With r2SCAN, we obtain for Ge<sub>6</sub>Li (space group No. 63) a volume per atom of 21.8 Å^3/atom.

With r2SCAN, we obtain for Ba<sub>5</sub>Ga<sub>6</sub> (space group No. 187) a volume per atom of 30.8 Å^3/atom.

With PBEsol, we obtain for ordered Sn<sub>3.5</sub>Si<sub>2.5</sub>Pb (space group No. 160) a volume per atom of 29.8 Å^3/atom.

Calculations on AsIrLaPRu (space group No. 21) with HSE06 yield a volume per atom of 18.4 Å^3/atom.

With HSE06, we obtain for Ga<sub>2</sub>IrTi<sub>5</sub> (space group No. 139) a volume per atom of 15.4 Å^3/atom.

Calculations on Hg<sub>3</sub>Ni<sub>2</sub>Zr (space group No. 191) with PBEsol yield a volume per atom of 18.1 Å^3/atom.

With WC, we obtain for AgB<sub>2</sub>Ba<sub>2</sub>O<sub>6</sub> (space group No. 12) a volume per atom of 14.0 Å^3/atom.

With r2SCAN, we obtain for γ-N<sub>4</sub>Si<sub>3</sub> (space group No. 227) (biaxially strained by -1.5% in the (111) plane) a volume per atom of 8.0 Å^3/atom. In the lab, unstrained N4Si3 (P63/m) shows a volume of 10.39 Å³/atom (150 K, diffraction).

Calculations on Mo4WAl (space group C2/m) (-1% biaxial strain in the (001) plane) with SevenNet-l3i5 (machine-learned potential) yield a volume per atom of 15.7 Å^3/atom.

With OFR2, we obtain for B<sub>3</sub>Ru<sub>2</sub> (space group No. 194) (biaxially strained by +2% in the (11-20) plane) a volume per atom of 9.6 Å^3/atom. As measured, unstrained B3Ru2 (P63/mmc) has a volume of 9.36 Å³/atom (diffraction).

Calculations on Br<sub>4</sub>PbRb<sub>2</sub> (space group No. 12) with PBEsol yield a volume per atom of 36.2 Å^3/atom.

With MACE-MPA-0 (machine-learned potential), we obtain for CrO<sub>6</sub>PbSnSr (space group No. 216) a volume per atom of 13.0 Å^3/atom.

Calculations on LiO<sub>3</sub>Ta (space group No. 62) with r2SCAN yield a volume per atom of 10.1 Å^3/atom. Experimentally, LiO3Ta (R3c) has a volume of 10.57 Å³/atom (293 K, diffraction).

Calculations on C<sub>2</sub>Hf<sub>3</sub>N<sub>2</sub>Ta (space group No. 166) with PBEsol yield a volume per atom of 11.4 Å^3/atom.

Calculations on HfIrMnSn (space group No. 216) with PBEsol yield a volume per atom of 15.7 Å^3/atom.

With vdW-DF-C09, we obtain for Ba<sub>2</sub>O<sub>6</sub>PbTi (space group No. 225) (biaxially strained by +2% in the (001) plane) a volume per atom of 14.6 Å^3/atom.

Calculations on Nb<sub>3</sub>Pd<sub>4</sub>Si<sub>4</sub> (space group No. 71) with MACE-MPA-0 (machine-learned potential) yield a volume per atom of 15.1 Å^3/atom.

Calculations on CuMgS<sub>2</sub> (space group No. 156) with LDA yield a volume per atom of 19.4 Å^3/atom.

Calculations on BeGeHgSe<sub>4</sub> (space group No. 82) with PBEsol yield a volume per atom of 23.6 Å^3/atom.

Calculations on Li<sub>2</sub>Pd<sub>3</sub>Sr (space group No. 191) with SCAN yield a volume per atom of 17.4 Å^3/atom.

With HISS, we obtain for Mo3Te4 (space group R-3) a volume per atom of 25.7 Å^3/atom. In experiments on it, the volume is 24.94 Å³/atom (293 K, diffraction).

Calculations on Al<sub>2</sub>N<sub>2</sub>NbZr<sub>3</sub> (space group No. 156) with PBEsol yield a volume per atom of 15.5 Å^3/atom.

With HSE06, we obtain for chalcostibite CuS<sub>2</sub>Sb (uniaxial strain ε = -3.6% along [010]) a volume per atom of 20.6 Å^3/atom. Experiment gives unstrained CuS2Sb (Pnma) a volume of 20.70 Å³/atom (diffraction).

With r2SCAN+D3(BJ), we obtain for Kr (space group Fm-3m) (at 4 GPa) a volume per atom of 32.3 Å^3/atom.

Calculations on CuSe<sub>2</sub>Sr (space group No. 63) (biaxially strained by -1.2% in the (001) plane) with PBEsol yield a volume per atom of 24.9 Å^3/atom.

Calculations on InPtU (space group No. 189) (biaxially strained by +3% in the (10-10) plane) with SevenNet-l3i5 (machine-learned potential) yield a volume per atom of 22.4 Å^3/atom.

With PBEsol, we obtain for Ag<sub>3</sub>PSe<sub>4</sub> (space group No. 31) a volume per atom of 23.3 Å^3/atom.

Calculations on TaNi3 (space group Pm-3m) with WC yield a volume per atom of 12.1 Å^3/atom. When TaNi3 (Pmmn) is measured, the volume is 12.22 Å³/atom (diffraction).

With PBEsol, we obtain for Hf5Co (space group Cmmm) a volume per atom of 19.3 Å^3/atom.

With r2SCAN, we obtain for PbSn2ZnSe4 (space group P4mm) a volume per atom of 26.3 Å^3/atom.

Calculations on Bi<sub>2</sub>GeS<sub>2</sub>Te<sub>2</sub> (space group No. 44) with r2SCAN yield a volume per atom of 30.5 Å^3/atom.

Calculations on YBa2Ag3O6 (space group P4/mmm) (at 16 GPa) with r2SCAN yield a volume per atom of 14.9 Å^3/atom.